DFT results

Calculations on Cu3Au-type Pt3Cd with DFT-PBEsol yield a near-Fermi-level density of states (DOS, window half-width ≈ 0.2 eV) of 0.905 states/eV per atom and a Fermi velocity averaged over the Fermi surface of 4.369 10⁵ m/s.
With LDA (VWN), we obtain for Nb3Te2 (I4/mmm) (+1% biaxial strain in the (001) plane) a near-Fermi-level density of states (DOS, window half-width ≈ 0.2 eV) of 0.535 states/eV per atom.
With DFT (LDA), we obtain for Ru2Cu (I4/mmm) a near-Fermi-level density of states (DOS, window half-width ≈ 0.2 eV) of 0.743 states/eV per atom and a Fermi velocity averaged over the Fermi surface of 4.976 10⁵ m/s.
Calculations on Sr2SnAgN (P4/mmm) with DFT (r2SCAN) yield a near-Fermi-level density of states (DOS, window half-width ≈ 0.2 eV) of 0.524 states/eV per atom, a directionally averaged bare plasma frequency of 4.753 eV, a Drude plasma frequency for light polarized in the basal plane of 4.845 eV, a direction-averaged ρλ of 14.11 10⁻¹⁶ Ω m², a basal-plane resistivity scaling figure of merit (ρ0λ) of 14.03 10⁻¹⁶ Ω m² and a ρλ product along [001] of 14.26 10⁻¹⁶ Ω m².
With DFT-PBEsol, we obtain for V3IrRh2 (C2/m) a near-Fermi-level density of states (DOS, window half-width ≈ 0.2 eV) of 1.079 states/eV per atom, a polycrystalline shear modulus in the Voigt-Reuss-Hill approximation of 116.3 GPa, an E_VRH of 305.4 GPa, a Hill-averaged Poisson ratio of 0.313, a longitudinal sound velocity vl (polycrystalline) of 6.097 km/s and a vt (polycrystal) of 3.183 km/s.
Calculations on Sc3Zr (Pm-3m) with SOGGA yield a near-Fermi-level density of states (DOS, window half-width ≈ 0.2 eV) of 1.500 states/eV per atom.
Calculations on HfWSi (Ima2) with DFT (r2SCAN) yield a near-Fermi-level density of states (DOS, window half-width ≈ 0.2 eV) of 0.476 states/eV per atom, a directionally averaged bare plasma frequency of 2.799 eV and a direction-averaged ρλ of 23.29 10⁻¹⁶ Ω m².
With DFT (LDA), we obtain for VSnS2Se2 (P-3m1) a near-Fermi-level density of states (DOS, window half-width ≈ 0.2 eV) of 0.362 states/eV per atom, a spin polarization near EF of 12.61 % and a maximum site-projected spin moment of 0.661 Bohr magnetons.
With optB86b-vdW, we obtain for Ni2Se (Cmcm) a near-Fermi-level density of states (DOS, window half-width ≈ 0.2 eV) of 1.118 states/eV per atom.
With TM, we obtain for NiAs-type SnCu (P63/mmc) (+1.2% biaxial strain in the (10-10) plane) a near-Fermi-level density of states (DOS, window half-width ≈ 0.2 eV) of 0.328 states/eV per atom, a Fermi velocity averaged over the Fermi surface of 11.33 10⁵ m/s, a strain energy of -0.111 meV per atom and a mean in-plane normal stress in the tension-positive convention of 1.675 GPa.
With WC, we obtain for Sc3As2S (P-3m1) a near-Fermi-level density of states (DOS, window half-width ≈ 0.2 eV) of 0.314 states/eV per atom.
With DFT (LDA), we obtain for Sc2TiO (P6_3/mmc) a near-Fermi-level density of states (DOS, window half-width ≈ 0.2 eV) of 0.862 states/eV per atom.
With BLYP, we obtain for TiMo7 (P4/mmm) (-1% biaxial strain in the (001) plane) a near-Fermi-level density of states (DOS, window half-width ≈ 0.2 eV) of 0.530 states/eV per atom.
With MGGAC, we obtain for ZrGe2 (Fddd) (on the lattice of TaGe2) a near-Fermi-level density of states (DOS, window half-width ≈ 0.2 eV) of 0.279 states/eV per atom.
With r2SCAN+SOC, we obtain for TiZrGe (I4/mmm) (on the lattice of TiVGe) a near-Fermi-level density of states (DOS, window half-width ≈ 0.2 eV) of 0.439 states/eV per atom.
Calculations on ZrSnS2Te2 (P3m1) (+1.5% uniaxial strain along [11-20]) with rVV10 yield a near-Fermi-level density of states (DOS, window half-width ≈ 0.2 eV) of 0.276 states/eV per atom, a strain energy of 1.252 meV per atom and a tension-positive uniaxial stress of 0.823 GPa.
With DFT (r2SCAN), we obtain for PdSn2 (Fm-3m) a near-Fermi-level density of states (DOS, window half-width ≈ 0.2 eV) of 0.363 states/eV per atom, a Fermi velocity averaged over the Fermi surface of 10.20 10⁵ m/s, a polycrystalline shear modulus in the Voigt-Reuss-Hill approximation of 22.88 GPa, an E_VRH of 63.30 GPa, an elastic stiffness c11 of 123.3 GPa and an elastic stiffness c12 of 74.28 GPa.
Calculations on AgGaSe2 (Pmn21) with optB88-vdW yield a near-Fermi-level density of states (DOS, window half-width ≈ 0.2 eV) of 0.056 states/eV per atom.
With DFT-PBEsol, we obtain for Nb2Cu (P2_1/m) (on the lattice of V2Cu) a near-Fermi-level density of states (DOS, window half-width ≈ 0.2 eV) of 0.520 states/eV per atom.
With DFT (r2SCAN), we obtain for hcp Au (P63/mmc) a near-Fermi-level density of states (DOS, window half-width ≈ 0.2 eV) of 0.279 states/eV per atom, a Fermi velocity averaged over the Fermi surface of 13.97 10⁵ m/s, a polycrystalline shear modulus in the Voigt-Reuss-Hill approximation of 23.92 GPa, an E_VRH of 68.22 GPa, a Hill-averaged Poisson ratio of 0.426 and a longitudinal sound velocity vl (polycrystalline) of 3.156 km/s. When Au (Fm-3m) is measured, the longitudinal speed of sound is 3.25 km/s (polycrystal). When Au (fcc, Fm-3m) is measured, the shear modulus is 28 GPa (293 K), the Young's modulus is 82.7 GPa and the Poisson's ratio is 0.42.
With optB88-vdW, we obtain for BaPtAlSn2 (Imm2) (on the lattice of BaPtInSn2) a near-Fermi-level density of states (DOS, window half-width ≈ 0.2 eV) of 0.433 states/eV per atom.
Calculations on Al4N3Sb (P3m1) (at 3 GPa) with DFT-PBEsol yield a near-Fermi-level density of states (DOS, window half-width ≈ 0.2 eV) of 0.158 states/eV per atom.
Calculations on TiNbV4 (F-43m) with MS2 yield a near-Fermi-level density of states (DOS, window half-width ≈ 0.2 eV) of 1.916 states/eV per atom.
Calculations on V2Sn (I4/mmm) (+2% biaxial strain in the (100) plane, other dimensions held) with WC yield a near-Fermi-level density of states (DOS, window half-width ≈ 0.2 eV) of 0.700 states/eV per atom and a Fermi velocity averaged over the Fermi surface of 3.146 10⁵ m/s.
With LDA+U+SOC, we obtain for ScMnCo4 (F-43m) a near-Fermi-level density of states (DOS, window half-width ≈ 0.2 eV) of 1.389 states/eV per atom, a maximum site-projected spin moment of 3.292 Bohr magnetons and a maximum absolute site-resolved orbital moment m_orb of 0.074 Bohr magnetons.
Calculations on HfZr2B6 (P6/mmm) with DFT (LDA) yield a near-Fermi-level density of states (DOS, window half-width ≈ 0.2 eV) of 0.097 states/eV per atom.
Calculations on AgCu2Pt (P-6m2) with DFT (r2SCAN) yield a near-Fermi-level density of states (DOS, window half-width ≈ 0.2 eV) of 0.333 states/eV per atom, a Fermi velocity averaged over the Fermi surface of 9.254 10⁵ m/s, a polycrystalline shear modulus in the Voigt-Reuss-Hill approximation of 56.16 GPa, an E_VRH of 151.2 GPa, an elastic stiffness c11 of 267.8 GPa and an elastic stiffness c12 of 134.6 GPa.
Calculations on TaIr2B4 (Immm) (on the lattice of TaCo2B4) with hybrid DFT (HSE06) yield a near-Fermi-level density of states (DOS, window half-width ≈ 0.2 eV) of 0.120 states/eV per atom.
Calculations on D019 Fe3Ga (+1.6% biaxial strain in the (10-10) plane, other dimensions held) with DFT-PBEsol yield a near-Fermi-level density of states (DOS, window half-width ≈ 0.2 eV) of 0.676 states/eV per atom, a spin polarization near EF of -12.11 %, a maximum site-projected spin moment of 2.265 Bohr magnetons, a strain energy of 6.504 meV per atom and a mean in-plane normal stress in the tension-positive convention of 5.867 GPa. Experiment gives unstrained Fe3Ga (Fm-3m) an ordered moment of 2.18 μB (for Fe, 298 K, site D).
With DFT-PBEsol, we obtain for HfAgSn2 (P4/mmm) a near-Fermi-level density of states (DOS, window half-width ≈ 0.2 eV) of 0.450 states/eV per atom, a Fermi velocity averaged over the Fermi surface of 5.618 10⁵ m/s, a polycrystalline shear modulus in the Voigt-Reuss-Hill approximation of 22.73 GPa, an E_VRH of 63.35 GPa, an elastic stiffness c11 of 113.0 GPa and an elastic stiffness c12 of 101.0 GPa.
With DFT (r2SCAN), we obtain for Nb2GaP (R-3m) a near-Fermi-level density of states (DOS, window half-width ≈ 0.2 eV) of 0.564 states/eV per atom, a Fermi velocity averaged over the Fermi surface of 4.330 10⁵ m/s, a directionally averaged bare plasma frequency of 4.552 eV, a Drude plasma frequency for light polarized in the basal plane of 4.497 eV, a bare c-axis plasma frequency ωp,c of 4.660 eV and a direction-averaged ρλ of 11.08 10⁻¹⁶ Ω m².
Calculations on IrPt2 (Immm) with hybrid DFT (HSE06) yield a near-Fermi-level density of states (DOS, window half-width ≈ 0.2 eV) of 1.049 states/eV per atom and a Fermi velocity averaged over the Fermi surface of 4.770 10⁵ m/s.